Within r²SCAN, cubic Ga2Zr6O (Fm-3m) is found to have an enthalpy of formation of -0.88 eV per atom.

monazite-type VPrO4 was studied in r²SCAN, where its enthalpy of formation equals -3.21 eV per atom.

orthorhombic Ag3MgBa4 (Pmm2) was studied in GGA-PBEsol, where its enthalpy of formation equals -0.18 eV per atom.

rhombohedral SnCuPSe (R3m) was studied in r2SCAN+rVV10, where its enthalpy of formation equals -0.23 eV per atom.

Within GGA-PBEsol, orthorhombic CuPSe (Pnma) is found to have an enthalpy of formation of -0.14 eV per atom.

Within r2SCAN+U, monoclinic W2CoYO8 (Pc) is found to have an enthalpy of formation of -2.44 eV per atom.

monoclinic Ni7Bi16CaO48 (C2/m) was studied in r2SCAN+U, where its enthalpy of formation equals -1.12 eV per atom.

hexagonal Ag2Ca (P63/mmc) was studied in r²SCAN, where its enthalpy of formation equals -0.26 eV per atom. As measured, Ag2Ca (Imma) has a formation enthalpy of -72 kJ/mol, or -0.25 eV per atom (by solution calorimetry).

Within HSEsol, monoclinic ordered Mg0.5Cd0.5Te0.1875Se0.75S0.0625 (C2) is found to have an enthalpy of formation of -1.01 eV per atom.

triclinic MoIr6Sc17O36 (P1) was studied in r²SCAN, where its enthalpy of formation equals -2.93 eV per atom.

Within r²SCAN, orthorhombic CuNiEr2 (Amm2) is found to have an enthalpy of formation of -0.38 eV per atom.

Within r2SCAN+rVV10, trigonal SnLi2N2 (P-3m1) is found to have an enthalpy of formation of -0.43 eV per atom.